- Cu in Fm-3m, at 12 GPa: PBEsol computed band gap 0.00 eV [observed: Cu (Fm-3m) at ambient pressure: band gap = 0 eV (a metal, no gap)]
- CeCuGeH in P-3m1: PBE volume 15.7 Å³/atom
- NiPt6Ge in P4/mmm: PBEsol magnetic moment 0.00 μB/atom
- InSbSeTe2, two-dimensional crystal, biaxial in-plane strain ε = +6%: PBE (remark: doubtful) electron affinity 5.27 eV
- Ga6AlP7 in #160: PBE computed smallest direct gap 1.616 eV
- CoPdSi2 in P21, -3% uniaxial strain along [010]: PBEsol density of states within about 0.2 eV of the Fermi level 0.407 states/eV per atom, energy relative to the unstrained cell 6.175 meV/atom, uniaxial stress, positive in tension -5.616 GPa
- orthorhombic CaCl2 in Pnnm: HSE06@PBE computed band gap 7.24 eV [observed: band gap = 10.5 eV (single crystal, XPS and quantum yield)]
- cobalt aluminide in #194, AFM, alternating (0001) planes: PBEsol volume 12.0 Å³/atom
- In4PAs3 in Fmm2: HSE06 computed band gap 0.91 eV
- Cu2Ga3Al3 in #115: PBEsol lattice constant a 3.890 Å, lattice constant c 7.938 Å, density 5.766 g/cm³, mean distance to the nearest neighbour 2.751 Å, shortest distance from Al to its first shell of neighbours 2.751 Å, longest distance from Al to its first shell of neighbours 2.781 Å
- Cs2Sn2Cl3I3 in #47: PBE electron effective mass 0.09 m_e
- TiSi2C2Sn in #156: rev-vdW-DF2 formation energy 0.09 eV/atom
- PbHfO2S in #25, external pressure of 4 GPa: HSE06@PBE computed smallest direct gap 1.911 eV
- CdPbSSe in #160: LDA formation energy -0.44 eV/atom
- SnSi4Ge5 in #119, -0.5% [110] uniaxial strain: PBEsol mean transverse strain 0.143 %
- LuGaO3 in #185: r2SCAN volume 11.8 Å³/atom
- InGa2P3 in #156, under uniaxial strain of -3% in the [0001] direction, other dimensions fixed: PET-OMat-S (machine-learned potential) energy relative to the unstrained cell 9.408 meV/atom, uniaxial stress, positive in tension -4.478 GPa
- CaCr2Ge2 in #70: PBE magnetic moment 0.00 μB/atom
- In5P2As3 in #160: GFN1-xTB (tight binding) elastic constant C44 14.78 GPa, Poisson's ratio (Hill average) 0.365, Vickers hardness (empirical estimate) 2.622 GPa, longitudinal speed of sound in a polycrystal 3.958 km/s, transverse speed of sound in a polycrystal 1.825 km/s, elastic Debye temperature 203.0 K
- fluorite-type CoSi2 in Fm-3m: PW91 density of states at the Fermi level 0.355 states/eV per atom, mean Fermi velocity 7.362 10⁵ m/s
- B-niobium pentoxide in #15: r2SCAN mean distance from the Nb site to its 6 nearest neighbours 2.012 Å
- beta-ditantalum nitride: r²SCAN+rVV10 density of states within about 0.2 eV of the Fermi level 0.306 states/eV per atom
- Na2ZnMnO4 in #187: PW91 volume 13.0 Å³/atom
- Ta4CBr in #99: LDA density of states within about 0.2 eV of the Fermi level 0.771 states/eV per atom
- cuprous oxide in #166: PBEsol (remark: without LO-TO splitting) highest zone-center phonon 679 cm-1 [observed: Cu2O (Pn-3m): highest zone-centre phonon = 79 meV (Γ4- (Γ15-) mode)]
- TlAuBi2 in #123: PBE (remark: doubtful: the cell is unstable against strain in DFT) elastic constant C11 46.25 GPa, elastic constant C12 70.65 GPa, elastic constant C13 46.73 GPa, elastic constant C33 55.14 GPa, elastic constant C44 4.39 GPa
- LiIrIn2 in #225: PBEsol mean distance to the nearest neighbour 2.788 Å, lattice constant a 6.439 Å, mean distance from the In site to its 8 nearest neighbours 2.788 Å [observed: a = 6.464 Å (diffraction)]
- HfZn2Al in #123: PET-OMat-S (machine-learned potential) bulk modulus 102 GPa
- LiBiHf2O6 in #123: HSE06@PBE computed band gap 3.30 eV
- Ti3Ta3Al2C4 in P-3m1: LDA volume 12.5 Å³/atom
- TiPtS2Se2 in #164: rev-vdW-DF2 volume 20.3 Å³/atom
- TaNbW2 in C2/c: revTPSS density of states within about 0.4 eV of the Fermi level 0.712 states/eV per atom